DFT results

Crystal  Space group  Case  Method  Result  observed
InGaS3  Cmc21  -1.5% biaxial strain in the (010) plane  HSE12+SOC  theoretical energy gap 3.31 eV  unstrained InGaS3 (P61): band gap 2.73 eV (imaging spectroscopic ellipsometry)
TiTaSb  I4/mmm  -  hybrid DFT (HSE06)  atomic volume 19.2 Å³ per atom  -
AgCuMgSnTe4  I-4  -1% uniaxial strain along [001]  DFT-PBEsol  lowest zone-center optical phonon frequency (negative if imaginary) 33.18 1/cm  -
LaPd$_{2}$Cd  R$\bar{3}$m  -  hybrid DFT (HSE06)  atomic volume 22.3 Å³ per atom  -